DFT results

MN12-SX gives C7H5Br2NO2 (space group No. 2) (-3% strain applied along the [001] axis) a theoretical energy band gap of 3.74 eV.
DFT (r2SCAN) gives VO (space group P63mc) a theoretical density of 5.521 g/cm^3, a mean distance to the closest neighbouring atom of 1.907 Å, a lattice parameter a of 2.731 Å, a c lattice constant of 6.231 Å and a shortest V nearest-neighbor distance of 1.907 Å. Measurements on VO (NaCl structure, Fm-3m) find a density of 5.6 g/cm³ (about 15% Schottky vacancies, pyknometry).
PET-OMat-S (machine-learned potential) predicts that Cu2ZnSiS3Te (space group No. 9) has an atomic volume of 20.4 A^3/atom.
DFT-PBEsol predicts that ZrGeO4 (space group I41/amd) has a stiffness matrix element C13 of 141.4 GPa, a stiffness matrix element C33 of 434.8 GPa, a stiffness matrix element C44 of 86.14 GPa, a Poisson's ratio (Voigt–Reuss–Hill average) of 0.318, a longitudinal sound speed in the polycrystalline material of 7.695 km s⁻¹ and a transverse acoustic velocity vT in polycrystalline form of 3.972 km s⁻¹.
DFT-PBEsol gives NbCo2 (space group No. 194) (biaxially strained by -1.5% in the (10-10) plane) a magnetization M of 0.25 μB/atom.
MACE-MPA-0 (machine-learned potential) gives HfMo7 (space group No. 123) a lowest ω_opt(Γ) (< 0 if imaginary) of 128.9 cm⁻¹.
DFT (r2SCAN) predicts that EuCu (space group No. 194) has an atomic volume of 27.0 A^3/atom.
MEAM (force field) gives MnCo2Fe9 (space group No. 123) a Voigt–Reuss–Hill shear modulus of 42.00 GPa, a polycrystalline Young's modulus (Hill) of 117.1 GPa, a stiffness matrix element C11 of 200.3 GPa, a stiffness matrix element C12 of 186.7 GPa, a stiffness matrix element C13 of 170.1 GPa and a stiffness matrix element C33 of 213.3 GPa.
SevenNet-l3i5+D3(BJ) (machine-learned potential) gives C14H18Cu2Cl4N2 (space group No. 12) (remark: doubtful: it relaxed to a cell whose proportions differ from the given one's by over 8%) an atomic volume of 10.1 A^3/atom.
hybrid DFT (HSE06) gives Pb4Sn2SeTe5 (space group No. 156) (remark: doubtful) a conduction-band effective mass of 0.13 m_e.
optPBE-vdW predicts that C7H7BrN2S (space group No. 2) has an atomic volume of 12.1 A^3/atom. Experimentally, it has a volume of 11.90 Å³/atom (100 K, diffraction).
DFT-PBEsol gives TaTi2Si2C5 (space group No. 156) a lowest ω_opt(Γ) (< 0 if imaginary) of 62.80 cm⁻¹.